First-principles data

Task: estimate the MACE-MPA-0 (machine-learned potential) result for RuCo2PtSi8 (P2/m) (remark: without LO-TO splitting).
Answer: top optical phonon 356 cm-1

Q: What does HSE06@PBE give for HfPtS4 (P2/m)?
A: The computed band gap is 1.30 eV.

Task: estimate the PBE result for CdZn2SSe2 (Cm) (uniaxial [100] strain of +0.5%).
Answer: energy relative to the unstrained cell 0.127 meV/atom and uniaxial stress, positive in tension 0.398 GPa

Q: What does r2SCAN give for MgCd4Zn3O8 (Pm) (-2.4% uniaxial strain along [001])?
A: The longest distance from Zn to its first shell of neighbours is 1.999 Å and the mean transverse strain is 0.963 %.

Task: estimate the PET-OMat-S (machine-learned potential) result for Ca2MgNiO6 (P4/mmm).
Answer: elastic constant C44 3.06 GPa

Task: estimate the LAK result for B2 LuAu (biaxial ε_∥ = +2%, (001) plane) (remark: doubtful).
Answer: energy relative to the unstrained cell 4.502 meV/atom

Task: estimate the CHGNet 0.3.0 (machine-learned potential) result for Ti11VO24 (Pmm2).
Answer: volume 12.9 Å³/atom

Q: What does r2SCAN give for CsCl-type PtAl?
A: The bulk modulus is 206 GPa.

Task: estimate the rev-vdW-DF2 result for germanium monoxide (Pnma).
Answer: volume 16.1 Å³/atom

Q: What does HSE06@PBE give for La2YTaO7 (Cmmm) (at a pressure of 5 GPa)?
A: The computed band gap is 4.75 eV.

Q: What does PET-MAD-S 1.6 (machine-learned potential) give for titanium dioxide(B) (C2/m) (uniaxial [010] strain of -0.75%)?
A: The volume is 11.8 Å³/atom.
In experiments on unstrained TiO2 (P42/mnm), the volume is 10.41 Å³/atom (diffraction).

Q: What does PBEsol give for Pb2BiTaO6 (Amm2) (biaxial ε_∥ = -1.5%, (100) plane)?
A: The lattice constant a is 8.146 Å, the lattice constant b is 6.235 Å, the lattice constant c is 6.419 Å, the density is 9.170 g/cm³, the mean distance to the nearest neighbour is 2.063 Å and the shortest distance from Ta to its first shell of neighbours is 1.854 Å.

Task: estimate the PBEsol result for CuCrTe2 (P-4m2) (-1% uniaxial strain along [100]).
Answer: volume 26.0 Å³/atom

Q: What does r2SCAN give for ZrAu2 (I4/mmm)?
A: The density of states within about 0.2 eV of the Fermi level is 0.522 states/eV per atom and the mean Fermi velocity is 2.546 10⁵ m/s.

Task: estimate the r2SCAN result for YNbCoAu (Amm2) (uniaxial [001] strain of +1.5%).
Answer: longest distance from Y to its first shell of neighbours 2.842 Å and mean transverse strain -0.491 %

Q: What does PBEsol give for CoRh (P-6m2)?
A: The density of states within about 0.2 eV of the Fermi level is 1.227 states/eV per atom, the mean Fermi velocity is 3.352 10⁵ m/s, the spin polarisation near the Fermi level is -2.92 % and the largest spin moment on one atom is 1.841 μB.

Task: estimate the r2SCAN result for TiTaO4 (P-4m2) (fixed YTaO4 cell).
Answer: density of states within about 0.2 eV of the Fermi level 0.326 states/eV per atom, spin polarisation near the Fermi level 83.02 % and largest spin moment on one atom 0.609 μB

Q: What does r2SCAN give for Ru3IrO8 (C2/m)?
A: The shortest distance from Ru to its first shell of neighbours is 1.938 Å and the longest distance from Ru to its first shell of neighbours is 1.995 Å.

Q: What does PBEsol give for TlGaPAs (P3m1) (-2% uniaxial strain along [0001])?
A: The energy relative to the unstrained cell is 3.752 meV/atom and the uniaxial stress, positive in tension is -2.346 GPa.

Task: estimate the r2SCAN result for ZrSi4GeN8 (I-4) (biaxial ε_∥ = +1.6%, (001) plane).
Answer: volume 10.8 Å³/atom

Q: What does AM05 give for Ga2AlAs3 (I-4m2)?
A: The bulk modulus is 68 GPa.

Q: What does PBEsol give for wurtzite AlP (P63mc) (-2% uniaxial strain along [1-100])?
A: The lattice constant a is 3.811 Å, the lattice constant c is 6.360 Å, the density is 2.374 g/cm³, the mean distance to the nearest neighbour is 2.350 Å, the shortest distance from Al to its first shell of neighbours is 2.350 Å and the longest distance from Al to its first shell of neighbours is 2.374 Å.
In the lab, unstrained AlP (cubic, F-43m) shows a density of 2.4 g/cm³ (300 K).

Task: estimate the PBEsol result for L12 Co3Pt (at a pressure of 20 GPa).
Answer: lowest optical phonon at the zone centre (negative if imaginary) 149.6 cm⁻¹

Task: estimate the PBE result for ordered In0.25Al0.25Ga0.5Sb (Cm).
Answer: energy of formation -0.13 eV/atom

Q: What does r2SCAN give for SnO2 (P6222)?
A: The mean electron mass is 0.36 m_e.
In experiments on SnO2 (P42/mnm), the electron mass is 0.3 m_e (density-of-states).

Q: What does PBE give for Nb6BiSb (Pm-3) (-1.5% biaxial strain in the (001) plane, other dimensions held)?
A: The computed band gap is 0.00 eV.

Q: What does LDA give for an atomically thin sheet of ordered PbSe0.5Te0.5?
A: The electron affinity is 3.86 eV.

Task: estimate the optB88-vdW result for NbWSe4 (P-3m1) (biaxial ε_∥ = -2.4%, (0001) plane).
Answer: density of states within about 0.4 eV of the Fermi level 0.425 states/eV per atom

Task: estimate the PET-MAD-S 1.6 (machine-learned potential) result for simple cubic germanium.
Answer: volume 19.1 Å³/atom
In the lab, Ge (Fd-3m) shows a volume of 22.64 Å³/atom (298 K, diffraction).

Q: What does PET-OMat-S (machine-learned potential) give for YSc2N3 (C2/c)?
A: The volume is 12.6 Å³/atom.

Q: What does PBEsol give for Be3Al (P-6m2) (remark: without LO-TO splitting)?
A: The top optical phonon is 562 cm-1.

Task: estimate the PET-OMat-S (machine-learned potential) result for Ta2Se8I (I422).
Answer: volume 28.4 Å³/atom